Simulation summary

According to r²SCAN, CdHg5SSe5 (P3m1) has an elastic stiffness coefficient c44 of 11.56 GPa, a Hill-averaged Poisson ratio of 0.378, a polycrystalline longitudinal sound velocity of 3.066 km s⁻¹, a polycrystalline transverse sound velocity of 1.357 km s⁻¹ and an elastic Debye temperature θ_D of 148.4 K. According to PBEsol, RhCo3N (Pm-3m) has an elastic stiffness coefficient c44 of 96.49 GPa, a largest atomic spin magnetic moment of 1.562 μ_B, a Hill-averaged Poisson ratio of 0.304, a polycrystalline longitudinal sound velocity of 6.431 km s⁻¹, a polycrystalline transverse sound velocity of 3.415 km s⁻¹ and an elastic Debye temperature θ_D of 521.0 K. At the MACE-MPA-0 (machine-learned potential) level, V4Si2CN (P-3m1) shows an elastic stiffness coefficient c44 of 119.3 GPa, a Hill-averaged Poisson ratio of 0.262, a polycrystalline longitudinal sound velocity of 7.054 km s⁻¹, a polycrystalline transverse sound velocity of 4.008 km s⁻¹ and an elastic Debye temperature θ_D of 595.2 K. According to MACE-MPA-0 (machine-learned potential), TiO₂ (P4₂/mnm) (lattice parameters set to SnO₂ values) has an elastic stiffness coefficient c44 of 66.51 GPa, a Hill-averaged Poisson ratio of 0.200, a polycrystalline longitudinal sound velocity of 6.955 km s⁻¹, a polycrystalline transverse sound velocity of 4.259 km s⁻¹ and an elastic Debye temperature θ_D of 602.6 K. As measured, unstrained TiO2 (P42/mnm) has a longitudinal speed of sound of 9.26 km/s (Voigt-Reuss-Hill average of measured elastic constants). As measured, unstrained TiO2 (rutile, P42/mnm) has a C44 of 124 GPa (298 K), a Poisson's ratio of 0.28, a transverse speed of sound of 5.4 km/s (single crystal) and a Debye temperature of 760 K. At the SevenNet-l3i5 (machine-learned potential) level, Na₂TlPS₄ (I-42m) (remark: doubtful: the cell is unstable against strain in DFT) shows an elastic stiffness coefficient c44 of 6.82 GPa, a Hill-averaged Poisson ratio of 0.403, a polycrystalline longitudinal sound velocity of 2.980 km s⁻¹, a polycrystalline transverse sound velocity of 1.203 km s⁻¹ and an elastic Debye temperature θ_D of 137.4 K. According to PET-OMat-S (machine-learned potential), Cr₄Zn₂CAs (P-3m1) has an elastic stiffness coefficient c44 of 79.62 GPa, a Hill-averaged Poisson ratio of 0.340, a polycrystalline longitudinal sound velocity of 6.056 km s⁻¹, a polycrystalline transverse sound velocity of 2.982 km s⁻¹ and an elastic Debye temperature θ_D of 431.9 K. According to PET-MAD-S 1.6 (machine-learned potential), TiZnBi (I4/mmm) has an elastic stiffness coefficient c44 of 46.82 GPa, a Hill-averaged Poisson ratio of 0.258, a polycrystalline longitudinal sound velocity of 3.951 km s⁻¹, a polycrystalline transverse sound velocity of 2.257 km s⁻¹ and an elastic Debye temperature θ_D of 272.8 K. According to SevenNet-0+D3(BJ) (machine-learned potential), In2BiAs (P-4m2) (on the lattice of In2BiSb) has an elastic stiffness coefficient c44 of 12.72 GPa, a Hill-averaged Poisson ratio of 0.304, a polycrystalline longitudinal sound velocity of 2.597 km s⁻¹, a polycrystalline transverse sound velocity of 1.379 km s⁻¹ and an elastic Debye temperature θ_D of 138.0 K. At the rigid-ion Morse (force field) level, β-cristobalite SiO₂ (I-42d) (remark: doubtful) shows an elastic stiffness coefficient c44 of 79.71 GPa, a Hill-averaged Poisson ratio of 0.321, a polycrystalline longitudinal sound velocity of 10.15 km s⁻¹, a polycrystalline transverse sound velocity of 5.209 km s⁻¹ and an elastic Debye temperature θ_D of 675.4 K. Experiment gives SiO2 (amorphous) a Poisson's ratio of 0.17 (glass), a longitudinal speed of sound of 5.95 km/s (isotropic glass) and a transverse speed of sound of 3765 m/s (293 K, fused quartz). Experiment gives SiO2 (quartz, P3121) a Debye temperature of 586 K (single crystal). According to r²SCAN, LiTiCoSn (F-43m) has an elastic stiffness coefficient c44 of 84.88 GPa, a Hill-averaged Poisson ratio of 0.260, a polycrystalline longitudinal sound velocity of 5.873 km s⁻¹, a polycrystalline transverse sound velocity of 3.346 km s⁻¹ and an elastic Debye temperature θ_D of 459.6 K. According to MACE-MPA-0 (machine-learned potential), CoPdGeSi3 (R3m) has an elastic stiffness coefficient c44 of 46.46 GPa, a Hill-averaged Poisson ratio of 0.370, a polycrystalline longitudinal sound velocity of 5.724 km s⁻¹, a polycrystalline transverse sound velocity of 2.603 km s⁻¹ and an elastic Debye temperature θ_D of 353.9 K. At the SevenNet-l3i5 (machine-learned potential) level, Sr₂Ir₄CuSb₃ (P-4m2) shows an elastic stiffness coefficient c44 of 34.03 GPa, a Hill-averaged Poisson ratio of 0.391, a polycrystalline longitudinal sound velocity of 3.708 km s⁻¹, a polycrystalline transverse sound velocity of 1.567 km s⁻¹ and an elastic Debye temperature θ_D of 190.5 K. According to PET-OMat-S (machine-learned potential), TaTi₅Pt₂ (P-4m2) has an elastic stiffness coefficient c44 of 65.34 GPa, a Hill-averaged Poisson ratio of 0.306, a polycrystalline longitudinal sound velocity of 5.064 km s⁻¹, a polycrystalline transverse sound velocity of 2.679 km s⁻¹ and an elastic Debye temperature θ_D of 351.9 K. At the PET-OMat-S (machine-learned potential) level, Nb₄TiC₅ (R-3m) shows an elastic stiffness coefficient c44 of 185.8 GPa, a Hill-averaged Poisson ratio of 0.257, a polycrystalline longitudinal sound velocity of 8.330 km s⁻¹, a polycrystalline transverse sound velocity of 4.765 km s⁻¹ and an elastic Debye temperature θ_D of 704.7 K. At the PET-OMat-S (machine-learned potential) level, AlAsS₄ (I-4) shows an elastic stiffness coefficient c44 of 17.84 GPa, a Hill-averaged Poisson ratio of 0.243, a polycrystalline longitudinal sound velocity of 3.295 km s⁻¹, a polycrystalline transverse sound velocity of 1.921 km s⁻¹ and an elastic Debye temperature θ_D of 215.5 K. At the SevenNet-0 (machine-learned potential) level, Hf₆RhSn₂ (P-62m) shows an elastic stiffness coefficient c44 of 26.72 GPa, a Hill-averaged Poisson ratio of 0.444, a polycrystalline longitudinal sound velocity of 3.193 km s⁻¹, a polycrystalline transverse sound velocity of 1.011 km s⁻¹ and an elastic Debye temperature θ_D of 123.6 K. According to PET-MAD-S 1.6 (machine-learned potential), ZnTiGa₂ (P4/mmm) (lattice parameters set to MgTiGa₂ values) has an elastic stiffness coefficient c44 of 30.97 GPa, a Hill-averaged Poisson ratio of 0.305, a polycrystalline longitudinal sound velocity of 4.265 km s⁻¹, a polycrystalline transverse sound velocity of 2.261 km s⁻¹ and an elastic Debye temperature θ_D of 296.5 K. At the MACE-MPA-0 (machine-learned potential) level, NaMnVF₆ (P312) shows an elastic stiffness coefficient c44 of 13.03 GPa, a Hill-averaged Poisson ratio of 0.298, a polycrystalline longitudinal sound velocity of 4.546 km s⁻¹, a polycrystalline transverse sound velocity of 2.440 km s⁻¹ and an elastic Debye temperature θ_D of 330.9 K. At the MACE-MPA-0 (machine-learned potential) level, Fe14CoPt (I4/mmm) shows an elastic stiffness coefficient c44 of 125.8 GPa, a Hill-averaged Poisson ratio of 0.309, a polycrystalline longitudinal sound velocity of 6.040 km s⁻¹, a polycrystalline transverse sound velocity of 3.172 km s⁻¹ and an elastic Debye temperature θ_D of 459.2 K. At the SevenNet-l3i5+D3(BJ) (machine-learned potential) level, Zn₂Sc₃AlO₈ (R-3m) shows an elastic stiffness coefficient c44 of 67.54 GPa, a Hill-averaged Poisson ratio of 0.302, a polycrystalline longitudinal sound velocity of 7.610 km s⁻¹, a polycrystalline transverse sound velocity of 4.055 km s⁻¹ and an elastic Debye temperature θ_D of 600.2 K. According to MACE-MPA-0 (machine-learned potential), Zr₃PdNiCuAl₃ (P-6) has an elastic stiffness coefficient c44 of 71.24 GPa, a Hill-averaged Poisson ratio of 0.330, a polycrystalline longitudinal sound velocity of 5.371 km s⁻¹, a polycrystalline transverse sound velocity of 2.707 km s⁻¹ and an elastic Debye temperature θ_D of 352.4 K. According to MACE-MPA-0 (machine-learned potential), Mn₂CoPt₂Ni (P4mm) (remark: not the ground state) has an elastic stiffness coefficient c44 of 112.0 GPa, a Hill-averaged Poisson ratio of 0.322, a polycrystalline longitudinal sound velocity of 4.668 km s⁻¹, a polycrystalline transverse sound velocity of 2.393 km s⁻¹ and an elastic Debye temperature θ_D of 333.0 K. At the PET-MAD-S 1.6 (machine-learned potential) level, ordered Sn₀.₀₆₂₅Ge₀.₈₇₅Si₀.₀₆₂₅ (R3m) shows an elastic stiffness coefficient c44 of 31.85 GPa, a Hill-averaged Poisson ratio of 0.255, an empirically estimated Vickers hardness of 5.318 GPa, a polycrystalline longitudinal sound velocity of 4.569 km s⁻¹, a polycrystalline transverse sound velocity of 2.619 km s⁻¹ and an elastic Debye temperature θ_D of 302.3 K. At the r²SCAN level, WCo2Pt (P4/mmm) (remark: doubtful: a missing or small moment may come from starting with too little spin, or none) shows an elastic stiffness coefficient c44 of 191.8 GPa.